Simulation summary

PET-OMat, by classical dynamics gives rhombohedral NbCaF6 (R-3m) (temperature: 800) an average linear CTE (300–800 K, MD with a universal MLIP) of -1.7 ppm/°C. r2SCAN+U gives sarcopside-type nickel phosphate (P21/c) a ρ of 4.38 g/cc and a ΔE vs. competing phases of -31 meV per atom. DFT (r2SCAN) gives rhombohedral RhBO3 (R-3c) a ρ of 5.96 g/cc, a ΔE vs. competing phases of -39 meV per atom and a cohesion energy of 5.79 eV/atom. r2SCAN+rVV10 gives a (201)-oriented surface of monoclinic C22F14 (perfluoropentacene) (C2/m) a specific surface energy of 0.16 J/m^2. DFT (r2SCAN) gives rhombohedral Pt3Ca2O8 (R-3m) a ρ of 7.67 g/cc, a ΔE vs. competing phases of -19 meV per atom and a cohesion energy of 4.92 eV/atom. DFT (r2SCAN) predicts that the (201) surface of FeAl6 (Cmcm) (no spin) has a specific surface energy of 1.35 J/m^2. DFT (r2SCAN) gives ScFe8In4 (I4/mmm) a ρ of 7.68 g/cc, a ΔE vs. competing phases of 167 meV per atom, a cohesion energy of 3.88 eV/atom and a D(EF) of 0.51 per eV per atom. r2SCAN+rVV10 gives a (211)-oriented surface of chalcopyrite copper aluminum disulfide a specific surface energy of 0.97 J/m^2. AFQMC on the volume (with the RPA's size correction) predicts that KInO2 (R-3m) has an auxiliary-field QMC bulk modulus B of 102.3 GPa, a V_AFQMC of 14.31 Å³ per atom and an AFQMC volume correction of 0.1 %. r2SCAN+U predicts that monoclinic FeLiSi4O10 (P2/c) has a calculated electronic band gap of 3.53 eV. hybrid DFT (HSE06) gives tetragonal ZrP2Se6 (P42/m) a calculated smallest valence-to-conduction band separation at the same k-point of 1.93 eV. When GeSe (Pnma) is measured, the volume is 22.91 Å³/atom (diffraction). DFT (r2SCAN) predicts that rock salt germanium selenide (Fm-3m) has a cell volume per atom of 22.2 Å³ per atom. When Sr3Al2O6 (Pa-3) is measured, the band gap is 6.3 eV. hybrid DFT (HSE06) gives rhombohedral Sr3Al2O6 (tristrontium aluminate) (R-3) a calculated electronic band gap of 4.91 eV. diffusion Monte Carlo on cohesion (with LDA's fixed nodes, against r2SCAN) gives B6As (R-3m) a diffusion Monte Carlo correction to the cohesive energy of -0.12 eV/atom. DFT (r2SCAN) gives hexagonal Ir3Fe (P-6m2) a cell volume per atom of 13.8 Å³ per atom. Measurements on SrSe (Fm-3m) find a cohesive energy of 776 kJ/mol, or 4.02 eV per atom (heats of formation). diffusion Monte Carlo on cohesion (with LDA's fixed nodes) predicts that rock salt strontium selenide (Fm-3m) has a cohesive energy E_coh from diffusion quantum Monte Carlo of 4.49 eV/atom.